1. tetragonal BaLa2ZnSe5 (I4/mcm, no. 140): hybrid DFT (HSE06) computed lowest direct bandgap 1.691 eV
2. tetragonal LiNi2P2 (I4/mmm, no. 139), +4.5% biaxial strain in the (001) plane: PBEsol+DMFT computed band gap 0.00 eV
3. chalcopyrite silver indium diselenide, -1.5% uniaxial strain along [110]: DFT (r2SCAN) lowest Γ-point phonon frequency excluding acoustic modes (imaginary reported as negative) 23.50 cm^-1
4. orthorhombic FePd2Pt (Fmmm, no. 69): hybrid DFT (HSE06) magnetization M 1.09 μB per atom
5. monoclinic NaLi2TaSSe3 (Cm, no. 8): DFT (PBEsol) mean electronic dielectric constant ε_∞ 3.025, n_∞ (orientational average) 1.739
6. orthorhombic BeZn4S4Se (Imm2, no. 44): DFT (PBEsol) direction-averaged hole mass m_h (harmonic mean) 0.408 m_e, Hill shear modulus 36.83 GPa, VRH Young's modulus 95.63 GPa, ν (Hill average) 0.298, speed of sound (longitudinal, polycrystalline) 5.500 km/s
7. rhombohedral SrPdZnGa (R3m, no. 160): DFT (PBEsol) intrinsic resistivity at 300 K 29.4 μΩ cm
8. zinc-blende aluminum nitride, -3% biaxial strain in the (001) plane: TASK computed band gap 4.42 eV [lab value: unstrained AlN (zincblende, F-43m): band gap 5.34 eV]
9. rhombohedral La6MoO12 (R-3, no. 148), at 8 GPa: DFT (LDA) computed lowest direct bandgap 2.447 eV
10. ZnAl5 (P-1): DFT (PBEsol) lowest Γ-point phonon frequency excluding acoustic modes (imaginary reported as negative) 86.95 cm^-1
11. monoclinic BaCuAgVS4 (C2, no. 5): DFT (r2SCAN) formation enthalpy -1.09 eV per atom
12. WMo5 (P-3m1): DFT (PBEsol) intrinsic resistivity at 300 K 5.6 μΩ cm
13. rhombohedral Ba2IrNi (R3m, no. 160): rVV10 magnetization M 0.10 μB per atom
14. monoclinic Ca3IrC4 (C2/m, no. 12): DFT (r2SCAN) mass density 4.638 g/cm³, average distance from each atom to its closest neighbor 1.853 Å, cell parameter a 15.42 Å, b 3.630 Å, lattice parameter c 4.756 Å, cell angle beta (conventional cell) 104.2 °
15. cubic WN2 (tungsten dinitride) (Fd-3m, no. 227), +2.4% biaxial strain in the (001) plane: DFT (PBEsol) (remark: without LO-TO splitting) ω_max(Γ) 1207 cm^-1
16. trigonal WReS3Te (P3m1, no. 156), +3.38% shear strain between [0001] and [1-100]: HSE06+D3(BJ) near-Fermi-level density of states (DOS, window half-width ≈ 0.2 eV) 0.281 states/eV per atom, energy relative to the unstrained structure 1.550 meV atom⁻¹, shear stress τ 0.781 GPa
17. rhombohedral KTlI2 (R3m, no. 160): DFT (PBEsol) static dielectric constant 9.8
18. rhombohedral Pb5C2Ge2Sn (R3m, no. 160): r2SCAN+SOC near-Fermi-level density of states (DOS, window half-width ≈ 0.2 eV) 0.393 states/eV per atom
19. triclinic MgGa2Te3Se (P1, no. 1): hybrid DFT (HSE06) computed lowest direct bandgap 2.372 eV
20. tetragonal ScCuS2 (P-42_1m, no. 113): MS1 V/N 17.9 Å3/atom [lab value: ScCuS2 (P3m1): volume 18.40 Å³/atom (diffraction)]
21. tetragonal V3S2 (I4/mmm, no. 139), at 6 GPa: optB88-vdW V/N 13.9 Å3/atom
22. trigonal Hf2TiPt9 (P-3m1, no. 164), -0.75% biaxial strain in the (0001) plane: DFT (LDA) near-Fermi-level density of states (DOS, window half-width ≈ 0.4 eV) 0.483 states/eV per atom
23. NaGaGeS4 (I-4): DFT (PBEsol) elastic stiffness c33 27.35 GPa, elastic stiffness c44 14.43 GPa, ν (Hill average) 0.312, speed of sound (longitudinal, polycrystalline) 3.648 km/s, transverse wave speed c_T in a polycrystalline solid 1.909 km/s, θ_D from the mean sound velocity 220.9 K
24. monoclinic ordered BaGa2Te1.5Se2.5 (Pm, no. 6): DFT (PBEsol) formation enthalpy -0.95 eV per atom
25. orthorhombic PtCu (Pmma, no. 51): DFT (PBEsol) near-Fermi-level density of states (DOS, window half-width ≈ 0.2 eV) 0.950 states/eV per atom, average electron speed at the Fermi level 3.111 10⁵ m/s
26. tetragonal BaPt2Zn2 (I4/mmm, no. 139), at 3 GPa: HISS V/N 20.4 Å3/atom
27. tetragonal BSi2As (I-42d, no. 122): MACE-MPA-0 (machine-learned potential) (remark: without LO-TO splitting) ω_max(Γ) 426 cm^-1
28. trigonal HfW2S2Se4 (P3m1, no. 156): hybrid DFT (HSE06) (remark: doubtful: it includes the strain energy of another functional's geometry) formation enthalpy -0.69 eV per atom
29. Zr2HfN (Immm): mBEEF computed band gap 0.00 eV
30. rhombohedral Pb2SnBr6 (R-3m, no. 166): rVV10 computed lowest direct bandgap 2.038 eV
31. trigonal NbSn3S2Se6 (P3m1, no. 156), on the lattice of NbMo3S2Se6: rVV10 near-Fermi-level density of states (DOS, window half-width ≈ 0.4 eV) 0.607 states/eV per atom
32. orthorhombic CdZn2STe2 (C222, no. 21): hybrid DFT (HSE06) V/N 24.9 Å3/atom